Simulation summary

PET-OMAD-S (machine-learned potential) predicts that Ti2PdAgAl2 [P-6m2] has an E_f of -0.43 eV per atom.
In the lab, Cd0.75Hg0.25Te (alloy, F-43m) shows an optical gap of 1.15 eV (film, electrodeposited as x = 0.72, annealed at 300 C with Hg loss, optical absorption). rSCAN gives orthorhombic HgCd3Te4 [No. 38] a computed min. direct gap of 0.618 eV.
PBEsol predicts that tetragonal PbSi6C7 [No. 119] has a lowest ω_opt(Γ) (< 0 if imaginary) of 87.13 1/cm.
HSE06+D3(BJ) predicts that monoclinic AsSeF [No. 11] has a computed electronic band gap of 2.14 eV.
MACE-MPA-0 (machine-learned potential) gives tetragonal ScGaAl [No. 129] (remark: without LO-TO splitting) a highest phonon wavenumber at q = 0 (without LO–TO splitting) of 279 1/cm.
PBEsol predicts that InGa5BAs7 [R3m] (+1.5% uniaxial strain along [0001]) has an E(ε) − E(0) of 2.143 meV per atom and an applied uniaxial stress (σ > 0 for tension) of 2.066 GPa.
r2SCAN predicts that orthorhombic Mg3HgS4 [No. 65] has a V/N of 18.6 Å³/atom.
EAM (force field) predicts that monoclinic Co2Ni4Pt3 [No. 12] has a vt (polycrystal) of 2.018 km/s and a θD from elastic constants of 294.1 K.
r2SCAN gives La3SnO [Pm-3m] a V/N of 25.8 Å³/atom.
LDA predicts that Ti2MoRu [Fm-3m] has a near-Fermi-level density of states (DOS, window half-width ≈ 0.2 eV) of 0.927 states/eV per atom and an average vF of 4.936 10⁵ m/s.
PBEsol+U predicts that monoclinic MgCd2ZnO4 [No. 6] has a computed electronic band gap of 0.65 eV.
N12 gives Ga4Al2N4SbP [Cm] a near-Fermi-level density of states (DOS, window half-width ≈ 0.4 eV) of 0.156 states/eV per atom.
r2SCAN gives monoclinic HfZrO4 [No. 7] ((001) in-plane biaxial strain of +1%) a lowest ω_opt(Γ) (< 0 if imaginary) of 121.2 1/cm, an ε∞ (isotropic average) of 4.874 and a directionally averaged long-wavelength refractive index of 2.208.
HSE06 predicts that rhombohedral Hf2NiGa3 [No. 166] has a near-Fermi-level density of states (DOS, window half-width ≈ 0.2 eV) of 0.526 states/eV per atom, an isotropic shear modulus μ (Hill approximation) of 81.71 GPa, a Young's modulus E in the Hill approximation of 205.4 GPa, a C11 of 246.8 GPa, a C12 of 77.22 GPa and a C13 of 85.14 GPa.
PET-OMat-S (machine-learned potential) predicts that hexagonal ScTe [No. 194] (at a pressure of 4.5 GPa) (remark: without LO-TO splitting) has a highest phonon wavenumber at q = 0 (without LO–TO splitting) of 239 1/cm.
Experimentally, unstrained TiO2 (anatase, I41/amd) has a smallest direct gap of 3.98 eV (experiment quoted from earlier work). HSE06 predicts that anatase (TiO2) (uniaxial strain ∥ [100]: +0.75%) has a computed min. direct gap of 3.961 eV.
HSE06+BSE gives Ga2Ge2O7 [C2/m] a refractive index at λ = 589 nm from the Bethe–Salpeter equation of 1.971.
PBEsol predicts that cubic TiNi2In [No. 225] has a V/N of 13.7 Å³/atom.
r2SCAN predicts that CuGaGe [F-43m] has a near-Fermi-level density of states (DOS, window half-width ≈ 0.2 eV) of 0.302 states/eV per atom, an average vF of 11.32 10⁵ m/s, a direction-averaged Drude plasma frequency of 8.023 eV and a direction-averaged resistivity scaling figure of merit (ρ0λ) of 9.212 10⁻¹⁶ Ω m².
r2SCAN predicts that rhombohedral SrCdSn2O6 [No. 146] has a bulk modulus of 134 GPa.
LDA gives cubic CaAlF6 [No. 225] (uniaxial strain ∥ [111]: +1.5%) a computed electronic band gap of 0.00 eV.
LDA predicts that orthorhombic CaPtH4 [No. 71] has a computed min. direct gap of 1.386 eV.
r2SCAN gives tetragonal YZnAsO [No. 129] (remark: doubtful: two programs disagree under PBEsol) a κph ∥ c at room temperature of 3.030 W/(m·K).
PBEsol predicts that orthorhombic Fe2GaB2 [No. 65] has a vL (polycrystal) of 6.821 km/s, a vt (polycrystal) of 3.549 km/s and a θD from elastic constants of 569.2 K.